{"compound": "wurtzite CuCl", "system": "(101̄0) facet, 6.4 Å thick film", "method": "DFT-PBEsol", "electron affinity [eV]": 3.74}
{"compound": "TiHf₂NbO₈", "space_group": "No. 12", "method": "PBEsol+U", "volume [Å³/atom]": 12.0}
{"compound": "ordered Ge₀.₇Sn₀.₁Si₀.₂", "space_group": "No. 44", "method": "DFT-PBE", "volume [Å³/atom]": 24.4}
{"compound": "AlH₃", "space_group": "No. 58", "system": "(010) facet, 11.0 Å thick film", "method": "DFT (r2SCAN)", "electron affinity [eV]": 3.13}
{"compound": "cubic SrTiO3", "space_group": "Pm-3m", "method": "SevenNet-0+D3(BJ) (machine-learned potential)", "volume [Å³/atom]": 12.0, "experiment": "volume = 11.85 Å³/atom (diffraction)"}
{"compound": "RuNiGe₂", "space_group": "No. 4", "system": "(100) facet, 4.8 Å thick film", "method": "DFT-PBEsol", "density of states within about 0.2 eV of the Fermi level [states/eV per atom]": 0.450}
{"compound": "NiSi", "space_group": "No. 59", "system": "(001) facet, 14.0 Å thick film", "method": "RPBE", "surface energy [J/m2]": 1.81}
{"compound": "SnGe₉Si₂", "space_group": "No. 156", "system": "neutral germanium on the silicon site (site 1 of 2), simulation box of 36 atoms", "method": "DFT-PBEsol", "computed gap between filled and empty levels [eV]": 0.000}
{"compound": "CsBiRe₂O₈", "space_group": "No. 164", "method": "DFT (r2SCAN)", "remark": "doubtful", "formation energy [eV/atom]": -1.55}
{"compound": "ordered In₀.₄Ga₀.₄Al₀.₂P", "space_group": "No. 8", "system": "neutral gallium on the phosphorus site (next to 2 Al, 1 Ga and 1 In), pure-element reservoirs, 30-atom supercell", "method": "DFT-PBEsol", "formation energy [eV]": 2.91}
{"compound": "Na₂ZnTaO₄", "space_group": "No. 187", "system": "neutral tantalum monovacancy, simulation box of 32 atoms", "method": "DFT (r2SCAN)", "density of states within about 0.4 eV of the Fermi level [states/eV per atom]": 0.172}
{"compound": "ordered Sc₀.₇₅Al₀.₂₅N", "space_group": "No. 12", "system": "(010) facet, 6.2 Å thick film", "method": "DFT-PBEsol", "ionization energy [eV]": 3.53}
{"compound": "HfO2", "space_group": "P42/nmc", "system": "(100) surface, 14.1 Å film", "method": "DFT (LDA)", "ionization energy [eV]": 5.96}
{"compound": "orthorhombic ZnSb", "system": "(001) facet, 12.1 Å thick film", "method": "r²SCAN+SOC", "remark": "doubtful: it includes the strain energy of another functional's geometry", "surface energy [J/m2]": 0.36}
{"compound": "ScZnAlO₄", "space_group": "No. 160", "method": "MACE-MPA-0 (machine-learned potential)", "bulk modulus [GPa]": 171}
{"compound": "Ni₅Te₈", "space_group": "No. 164", "system": "nickel-site zinc (site 3 of 3), substituted fraction x = 1/10", "method": "DFT-PBE", "density of states within about 0.4 eV of the Fermi level [states/eV per atom]": 0.623}